Simulation summary

Within r²SCAN+D3(BJ), Zr2SSeTe2 (No. 156) is found to have a lowest zone-centre optic mode frequency (negative when imaginary) of 23.87 cm-1.
Sb4S3SeTe2 (No. 160) was studied in r²SCAN+D3(BJ)-ATM (remark: doubtful: the gap is so narrow that the bands may be inverted), where its directional harmonic mean hole mass ⟨1/mh*⟩⁻¹ equals 0.300 m_e.
Within hybrid DFT (HSE06), Rh3Ge2 (No. 164) is found to have an electronic DOS in a window of about ±0.2 eV centered on the Fermi energy of 0.226 states/eV per atom.
Within DFT (r2SCAN), CsRb3Tl2In2Te4 (No. 6) is found to have a one-third of the trace of the high-frequency dielectric tensor of 6.298 and a mean long-wavelength refractive index of 2.510.
NbWRu6Si4 (I4/mmm) (+0.5% uniaxial strain along [001]) was studied in HISS, where its calculated Eg equals 0.0 eV.
Within DFT (PBEsol), Fr2PdH6 (Fm-3m) (at 3 GPa) (remark: without LO-TO splitting) is found to have a highest optical phonon frequency at Γ of 1973 cm-1.
Within SevenNet-0 (machine-learned potential), Nb11Ni (No. 71) is found to have an enthalpy of formation of 0.0 eV/atom.
Within DFT (r2SCAN), CdZrPbO5 (No. 2) is found to have an enthalpy of formation of -2.0 eV/atom.
GeBiO2I (No. 107) was studied in DFT (PBEsol) (remark: without LO-TO splitting), where its highest optical phonon frequency at Γ equals 404 cm-1.
LiAu2Sn (No. 225) was studied in DFT (PBEsol), where its volume equals 18 Å³/atom.
ZrPt2SSe5 (No. 156) (ε_[0001] = +2.25%, uniaxial) was studied in DFT (LDA), where its calculated Eg equals 0.0 eV.
InGaAl2SbAs3 (No. 8) was studied in DFT (r2SCAN), where its enthalpy of formation equals -0.1 eV/atom.
Ba2AgCuTe2F2 (No. 115) (under 2 GPa) was studied in DFT (r2SCAN), where its calculated Eg^dir equals 1.712 eV.
Within DFT (r2SCAN), AuZn2Ga (R3m) is found to have a ρ of 9.507 g/cm^3, a ⟨dNN⟩ of 2.556 angstrom, a unit-cell edge length a of 4.283 angstrom, a lattice constant c of 13.11 angstrom and an average first-shell bond length around the Zn site of 2.805 angstrom.
Within DFT (PBEsol), LiPd2Sn (No. 225) (remark: without LO-TO splitting) is found to have a highest optical phonon frequency at Γ of 366 cm-1.
MgScIrNi (No. 216) was studied in hybrid DFT (HSE06), where its bulk modulus B equals 136 GPa.
Within SevenNet-0 (machine-learned potential), LiZnBiF6 (No. 143) is found to have a lowest zone-centre optic mode frequency (negative when imaginary) of 64.84 cm-1.
ScOBr (No. 12) was studied in MACE-MPA-0+D3(BJ) (machine-learned potential), where its enthalpy of formation equals -3.0 eV/atom.
Ti6Mn3TlIn2 (No. 65) was studied in HISS+SOC, where its volume equals 16 Å³/atom.
Y2ScInN4 (No. 65) (under 4 GPa) was studied in HLE17, where its calculated Eg equals 1.3 eV.
Within DFT (PBEsol), Ru2RhAl (No. 10) is found to have a bulk modulus B of 265 GPa.
Within vdW-DF3-opt2, 4H-ZnS (ε_[11-20] = -2.4%, uniaxial) is found to have a volume of 19 Å³/atom. In the lab, unstrained ZnS (4-layer polytype, P63mc) shows a volume of 19.81 Å³/atom (diffraction).
Within DFT (r2SCAN), Y2Ga2Al3As7 (No. 160) is found to have a ρ of 4.269 g/cm^3, a ⟨dNN⟩ of 2.502 angstrom, a unit-cell edge length a of 4.111 angstrom, a lattice constant c of 73.56 angstrom and an Y-site bond length averaged over the 4 nearest neighbours of 2.741 angstrom.
Within BEEF-vdW, CaAgO2 (No. 12) is found to have a Debye temperature from elastic wave velocities of 386.6 K.